Computed values

compound & space group & system & theory & remark & result & lab value \\
\hline
SnZr4PN2(11-20) surface & #187 & d_slab = 8.3 Å & DFT (r2SCAN) & - & average nearest-neighbor distance ⟨dNN⟩ 2.343 Å; slab thickness between the outermost nuclei 7.273 Å; shortest nearest-neighbor distance 2.132 Å & - \\
Ag3AsO4 & #161 & - & MACE-MPA-0 (machine-learned potential) & - & single-crystal elastic constant C44 12.87 GPa; polycrystalline Poisson's ratio ν (Hill average) 0.404; longitudinal wave speed cL in a polycrystal 3.376 km/s; vt (polycrystal) 1.353 km/s; elastic-constant Debye temperature TD 183.0 K & - \\
InSiTe3 & C2/m & sheet, 1 layer & r2SCAN+D3(BJ)+SOC & doubtful: it includes the strain energy of another functional's geometry & heat of formation -0.2 eV atom⁻¹ & - \\
Zn2Cs2STe2(1 1 0) surface & #12 & d_slab = 12.4 Å & hybrid DFT (HSE06) & - & computed band gap 3.0 eV & - \\
ordered CaCd0.25Hg0.75Ge & #121 & - & DFT-PBEsol & - & density of electronic states g(E) within roughly 0.4 eV on either side of the Fermi level 0.305 states/eV per atom; alloy formation enthalpy from the P4/nmm parent compounds CaHgGe and CaCdGe -2.116 meV/atom & - \\
CuPdP2O7 & #5 & F atom occupying an O lattice site (FO) (site 3 of 4), 1/21 substitution & hybrid DFT (HSE06) & not the ground state; doubtful: it includes the strain energy of another functional's geometry & energy of substitution 0.1 eV & - \\
A15 W3Si & - & Al atom occupying a Si lattice site (AlSi), 1/8 substitution & DFT (r2SCAN) & - & energy of substitution -0.2 eV & - \\
Al2Ti6C(1 1 1) surface & #225 & d_slab = 14.1 Å & DFT-PBEsol & - & surface energy σ 2.1 J/m2 & - \\
Fe2MgO4 & #10 & Cd atom occupying a Fe lattice site (CdFe), 1/8 substitution & WC & - & total magnetic moment per cell 4 Bohr magnetons; largest atomic spin magnetic moment 3.603 Bohr magnetons & - \\
Al7Cu2Ca3 & #12 & - & hybrid DFT (HSE06) & - & density of electronic states g(E) within roughly 0.4 eV on either side of the Fermi level 0.310 states/eV per atom & - \\
InBiSe3(1 0 0) surface & #62 & d_slab = 4.9 Å & HISS & - & computed band gap 1.5 eV & InBiSe3 (alloy, R-3m): band gap = 0.85 eV (film, optical) \\
Ag4SrGe2 & #10 & neutral native Ag interstitial (Ag_i), 28-atom simulation cell & hybrid DFT (HSE06) & - & density of electronic states g(E) within roughly 0.4 eV on either side of the Fermi level 0.269 states/eV per atom & - \\
Pd2GeSi & P4mm & - & DFT-PBEsol & - & heat of formation -0.5 eV atom⁻¹ & - \\
Cu7SrO12 & #204 & Ni atom occupying a Cu lattice site (NiCu) (4-fold site), 1/14 substitution & hybrid DFT (HSE06) & - & density of electronic states g(E) within roughly 0.4 eV on either side of the Fermi level 0.213 states/eV per atom; spin polarisation near the Fermi level 3.54 %; total magnetic moment per cell 0.438 Bohr magnetons; largest atomic spin magnetic moment 1.033 Bohr magnetons & - \\
AlAgSiSe4 & #82 & Zn atom occupying an Ag lattice site (ZnAg), 1/5 substitution & DFT-PBEsol & - & energy of substitution 0.7 eV & - \\
Rh5Zn & P4/mmm & - & SevenNet-0 (machine-learned potential) & - & single-crystal elastic constant C44 59.94 GPa; polycrystalline Poisson's ratio ν (Hill average) 0.387; longitudinal wave speed cL in a polycrystal 4.784 km/s; vt (polycrystal) 2.056 km/s; elastic-constant Debye temperature TD 284.9 K & - \\